Computed values

rock-salt ScS by PBEsol (remark: doubtful) => intrinsic resistivity at 300 K 27.8 μΩ cm [experiment: resistivity = 20 μΩ cm (300 K)]
ferroelectric NaNO2, under biaxial strain of -1% in the (010) plane by GLLB-SC => electron effective mass m* 2.88 m₀
InBN2 (P-4m2), -1% biaxial strain in the (001) plane by PET-OMat-S (machine-learned potential) (remark: doubtful) => κ_l,avg (300 K) 30.71 W m⁻¹ K⁻¹, basal-plane (⊥ c) lattice thermal conductivity at room temperature 33.07 W m⁻¹ K⁻¹, phonon thermal conductivity along the c-axis at room temperature 25.99 W m⁻¹ K⁻¹, average κ_L at room temperature (isotopically pure) 30.93 W m⁻¹ K⁻¹
ScAlN2 (P3m1) by PBEsol (remark: doubtful) => direction-averaged hole mass m_h (harmonic mean) 7.816 m₀
GeIn (Pm-3m), in the PdIn lattice by r2SCAN => average DOS within approximately ±0.2 eV of the Fermi level 0.425 states/eV per atom, mean Fermi velocity ⟨v_F⟩ 14.77 10⁵ m/s, isotropically averaged Drude plasma energy 13.32 eV, direction-averaged resistivity scaling figure of merit (ρ_0λ) 4.677 10⁻¹⁶ Ω m²
RuLaC (P4/nmm) by PET-MAD-S 1.6 (machine-learned potential) => atomic volume 19.3 Å³/atom
epsilon-ZrH2, under uniaxial strain of -2.4% in the [100] direction by r2SCAN => electron-phonon coupling constant λ 0.259, 300 K electron mean free path 10.92 nm
BAl2P2As (P3m1) by PET-MAD-S 1.6 (machine-learned potential) => Hill-averaged shear modulus G_H 60.29 GPa, isotropic Young's modulus in the Voigt–Reuss–Hill (VRH) scheme 148.8 GPa, elastic constant C11 172.7 GPa, elastic constant C12 50.47 GPa, elastic constant C13 43.85 GPa, elastic constant C33 221.7 GPa
L10 CuAu (P4/mmm), under biaxial strain of +1.5% in the (001) plane by PET-OMat-S (machine-learned potential) => minimum optical phonon frequency ω_min at the Γ point (imaginary modes negative) 153.6 cm^-1
BiCoZr (F-43m) by LDA => electron effective mass m* 1.59 m₀
AlNb2C MAX phase by r2SCAN => atomic volume 14.6 Å³/atom
c-BP, under uniaxial strain of +1% in the [111] direction by LDA => atomic volume 11.5 Å³/atom [experiment: unstrained BP (F-43m): volume = 11.77 Å³/atom (diffraction)]